Formula  Space group  System  Functional  Remark  Result  experiment
Mn₂RuV  #123  -  DFT (PBEsol)  not the ground state  elastic constant C33 187.5 GPa; elastic constant C44 81.55 GPa; maximum local spin moment 1.492 μB  -
CuZnBi  Cmcm  -  r2SCAN+rVV10  doubtful: two programs disagree under rev-vdW-DF2  c-axis length 3.888 Å  -
double perovskite strontium iron niobate  #87  -  evGW0@r2SCAN  not the ground state  calculated VBM–CBM gap 3.1 eV  Sr2FeNbO6 (cubic double perovskite, Fm-3m): band gap = 2.06 eV
V2CSb  P63/mmc  -  PET-OMat-S (machine-learned potential)  -  formation enthalpy -0.3 eV per atom  -
Ni₂Co₃Ru₃  #71  -  DFT (PBEsol)  without LO-TO splitting  top zone-centre optical mode 251 cm⁻¹  -
SeOH₂  #29  at 4.5 GPa  r2SCAN+D3(BJ)  doubtful  hole effective mass m_h* harmonically averaged over directions 1.361 m_0  -
α-oxygen  #12  -  r2SCAN0  -  maximum local spin moment 0.851 μB  -
Pb₃In₃Ir₄  #10  -  r2SCAN meta-GGA  -  formation enthalpy 0.0 eV per atom  -
Cd₂CaP₂  #164  +2% biaxial strain parallel to (0001), zero out-of-plane strain  PBE0@PBE  -  calculated lowest direct bandgap 2.081 eV  unstrained Cd2CaP2 (P-3m1): band gap = 1.58 eV (powder, photoluminescence)
ordered Cd₀.₂₅Mg₀.₇₅S₀.₆₂₅Te₀.₃₇₅  #156  ε_biax = -1% in the (0001) plane  r2SCAN meta-GGA  -  volume per atom 27 Å³/atom  -
Al₄Cr₃  #139  -  SCAN+rVV10  doubtful: it includes the strain energy of another functional's geometry  formation enthalpy -0.1 eV per atom  -
In2AlSe4  I-4  -  PET-OMat-S (machine-learned potential)  -  frequency of the lowest Γ-point optical mode (negative values denote imaginary frequencies) 51.15 cm⁻¹  -
AlIn₂As₃  #44  -  AM05  -  average electron effective mass 0.03 m_0  -
RuFe₇  #225  -  SevenNet-l3i5 (machine-learned potential)  -  volume per atom 12 Å³/atom  -
Fe₁₃Ge₃  #221  ε_biax = +1.5% in the (001) plane  HISS  -  net magnetic moment μ 2.3 μB/atom  -
HgCu₂SiS₄  #121  at 2 GPa  OFR2  -  volume per atom 19 Å³/atom  -